DFT results

[r²SCAN] silicon: calculated minimum direct band gap = 2.743 eV; vs experiment: smallest direct gap 3.45 eV (low temperature)
[PBEsol] cadmium titanium oxide (Imma): V/N = 11.0 Å^3/atom; vs experiment: CdTiO3 (Pna21): volume 11.03 Å³/atom (diffraction)
[MACE-MPA-0 (machine-learned potential)] hafnium zirconium oxide (HfZr3O8) (P2): minimum optical phonon frequency ω_min at the Γ point (imaginary modes negative) = 110.5 cm-1
[PBEsol] rocksalt sodium bromide (Fm-3m), -2.4% biaxial strain in the (001) plane: mass per unit volume = 3.398 g/cc, mean NN distance = 2.896 Å, shortest Na–neighbor distance in the first coordination shell = 2.896 Å, longest Na–X distance (X = first-shell neighbor) = 2.998 Å, out-of-plane strain normal to (001) = 1.044 %; vs experiment: unstrained NaBr (Fm-3m): density 3.205 g/cm³
[r²SCAN] molybdenum chromium nitride (Mo2CrN3) (R-3c) (remark: doubtful: it includes the strain energy of another functional's geometry): ΔE vs. R-3 order = 75.60 meV/atom
[PBE] Fe2PtNi9 (P4/mmm), +1% uniaxial strain along [100]: net spin moment = 0.97 μB per atom
[r2SCAN+D3(BJ)] Ga4Na4SSe7 (P3m1): electronic DOS in a window of about ±0.4 eV centered on the Fermi energy = 0.814 states/eV per atom
[GFN1-xTB (tight binding)] Ge5Si3 (P3m1), +2.4% biaxial strain in the (0001) plane: strain energy per atom = 12.38 meV/atom, mean in-plane stress σ∥ (positive = tensile) = 3.366 GPa
[PW91] manganese zinc aluminum telluride (MnZnAl4Te8) (C2), +1% biaxial strain in the (001) plane: calculated E_gap = 0.65 eV
[vdW-DF-cx] TaPtSe4 (P2/m): electronic DOS in a window of about ±0.2 eV centered on the Fermi energy = 0.554 states/eV per atom
[r²SCAN] Ni6Ir2GeSi3 (Pm): cell parameter a = 5.275 Å, lattice parameter b = 3.712 Å, unit-cell edge length c = 7.219 Å, mass per unit volume = 10.50 g/cc, mean NN distance = 2.316 Å, β angle of the conventional unit cell = 90.24 °
[PBEsol] B4PN3 (P-43m): average electron effective mass = 0.35 m_e
[LDA] manganese iron silicide (Mn3FeSi4) (R3): net spin moment = 0.36 μB per atom
[rSCAN] manganese zinc oxide (MnZnO2) (P3m1), +3% biaxial strain in the (0001) plane: net spin moment = 1.25 μB per atom
[rev-vdW-DF2] InB2As3 (Fmm2): V/N = 21.2 Å^3/atom
[MACE-MPA-0 (machine-learned potential)] KLaSi4 (Pmmm), +3% biaxial strain in the (100) plane: strain energy per atom = 8.100 meV/atom, mean in-plane stress σ∥ (positive = tensile) = 1.834 GPa
[revPBE] rutile-type silicon dioxide: ΔHf = -2.32 eV/atom; vs experiment: formation enthalpy -874.4 kJ/mol (stishovite, 298 K)
[PBEsol] manganese bismuth sulfide (MnBi2S4), 2D slab, -1% biaxial strain in its plane: valence band maximum below the vacuum level = 5.44 eV
[PBE] Sn2SSe, 2D slab, +1.2% uniaxial strain along a shortest lattice vector: mean NN distance = 2.645 Å, out-of-plane distance between the outermost atoms = 2.746 Å, shortest S–neighbor distance in the first coordination shell = 2.586 Å, longest S–X distance (X = first-shell neighbor) = 2.586 Å, lateral strain ε_lat (in-plane) = -0.614 %
[r²SCAN] NaSbSTe (Pmm2) (remark: doubtful: it includes the strain energy of another functional's geometry): ΔHf = -0.52 eV/atom
[PBEsol] NiWO4 (P2/c), -1.2% uniaxial strain along [001]: V/N = 10.4 Å^3/atom; vs experiment: unstrained NiWO4 (P2/c): volume 10.65 Å³/atom (diffraction)
[LDA] MgGe2SnO5 (P3m1) (remark: doubtful: the gap is so narrow that the bands may be crossed or inverted): calculated minimum direct band gap = 0.402 eV
[PBE] Zn2SSe (P3m1), +1.5% biaxial strain in the (0001) plane: strain energy per atom = 3.691 meV/atom, mean in-plane stress σ∥ (positive = tensile) = 1.856 GPa
[PBE] indium gallium thallium phosphide (InGa3Tl2P6) (P-4m2) (remark: doubtful: it includes the strain energy of another functional's geometry): ΔHf = -0.16 eV/atom